Calculated properties

compound, space group, case, lab value, functional, remark, result
Al3As2Sb, Imm2, -, -, GGA-PBEsol, -, formation energy -0.31 eV/atom
As2Cl2CrV, P-6m2, -, -, LDA, -, density of states within about 0.4 eV of the Fermi level 0.611 states/eV per atom; spin polarisation near the Fermi level 25.47 %; largest spin moment on one atom 0.654 μB
C2SiTi, P3m1, -2.4% uniaxial strain along [1-100], -, MACE-MPA-0 (machine-learned potential), -, "energy relative to the unstrained cell 4.643 meV/atom; uniaxial stress, positive in tension -4.964 GPa"
HfVO4 (hafnium vanadium oxide), Pc, no spin, -, RPBE, doubtful, density of states within about 0.4 eV of the Fermi level 0.571 states/eV per atom
intermetallic Co3Ag, Pmmm, +3% biaxial strain in the (001) plane, -, r²SCAN, -, density of states within about 0.2 eV of the Fermi level 0.826 states/eV per atom; mean Fermi velocity 3.694 10⁵ m/s; spin polarisation near the Fermi level -67.37 %; largest spin moment on one atom 1.980 μB
ScGaN2 (scandium gallium nitride), P3m1, -, -, GGA-PBE, -, bulk modulus 145 GPa
intermetallic FePd2Pt, Fmmm, spins alternating (001) planes, -, r²SCAN, -, density of states within about 0.4 eV of the Fermi level 0.800 states/eV per atom; largest spin moment on one atom 3.487 μB
intermetallic Ir2CoAl3, C2/m, +1.2% uniaxial strain along [010], -, GGA-PBEsol, -, longest distance from Al to its first shell of neighbours 3.093 Å; mean transverse strain -0.329 %
cobalt dichloride, P-3m1, -, "CoCl2 (R-3m): optical gap = 3.35 eV (single crystal, charge-transfer absorption edge)", HSE, -, theoretical band gap 4.18 eV
intermetallic HfZrAu2Al2, P-62m, -, -, PET-OMat-S (machine-learned potential), without LO-TO splitting, highest zone-center phonon frequency 318 cm-1
HfTi3O8 (hafnium titanium oxide), Imm2, -, -, SevenNet-l3i5 (machine-learned potential), -, energy relative to the Cmmm order -0.996 meV/atom
ClILi2, P4mm, -, -, PBEsol0, -, theoretical smallest direct gap 6.380 eV